Calculated properties

[GGA-PBEsol] Na2MgSnSe4 [I-42m, #121]: V/N = 24.2 A^3/atom
[r²SCAN+U+rVV10] Cu2WO4 [I-42d, #122]: V/N = 13.1 A^3/atom; vs expt.: Cu2WO4 (P1): volume 12.58 Å³/atom (diffraction)
[r²SCAN] Sr7Ag24BeF48 [Cm, #8]: V/N = 16.7 A^3/atom
[r²SCAN+rVV10] Ba2Pt3 [Cmce, #64]: V/N = 24.8 A^3/atom